Computed values

Al2Cu (space group Immm) | DFT (PBEsol) | density of states within about 0.4 eV of the Fermi level: 0.348 states/eV per atom
Tl<sub>3</sub>AsSe<sub>3</sub> (thallium arsenic selenide) (space group R3m, no. 160), (11-20) slab, 14.6 Å thin film | HSE06@PBE | theoretical band gap: 1.34 eV [experiment: bulk Tl3AsSe3 (R3m): band gap = 1.3 eV]
BaZnPF(100) (space group P4/nmm, no. 129), 8.3 Å thin film | RPBE | ionization potential: 3.69 eV
Ga2AlBi3 intermetallic (space group P3m1), neutral antisite bismuth on the gallium sublattice (Bi(Ga)) (site 2 of 2), 24-atom cell | DFT (PBE) | density of states within about 0.4 eV of the Fermi level: 0.182 states/eV per atom
Heusler Ni2MnSn (space group Fm-3m) | r2SCAN meta-GGA | net magnetic moment: 1.09 μB per atom [experiment: saturation moment per atom = 1.02 μB]
cubic rubidium hexabromostannate | DFT (PBE) | volume: 37.0 Å³ per atom
TiMo2NbS8 (space group P3m1), Fe substituting for Mo (site 2 of 2), 1 in 6 | vdW-DF-cx | density of states within about 0.4 eV of the Fermi level: 0.423 states/eV per atom | spin polarisation near the Fermi level: 15.14 % | net spin moment of the cell: 1.626 μB | largest spin moment on one atom: 1.162 μB
CuPt-ordered InGaAs<sub>2</sub> (space group R3m, no. 160), neutral In monovacancy (V<sub>In</sub>), vs. pure elements, 28 atoms/cell | MACE-MPA-0 (machine-learned potential) | formation energy: 1.83 eV
rock-salt cesium chloride (space group Fm-3m, no. 225) | SCAN | theoretical smallest direct gap: 5.561 eV [experiment: CsCl (Pm-3m): band gap = 8.3 eV]
Mo (molybdenum), (110) slab, thickness ≈ 9 Å, W substituted for the outermost Mo | DFT (PBE) | density of states within about 0.2 eV of the Fermi level: 0.710 states/eV per atom
WMo2S2Se4, neutral W-on-Se antisite (next to 1 Mo and 2 W) in a sheet, 27-atom cell | DFT (PBE) (remark: doubtful) | work function: 4.10 eV
TiNbAl6 (space group Cmmm), V substituting for Nb, 1 in 4 | DFT (PBEsol) | substitution energy: 0.63 eV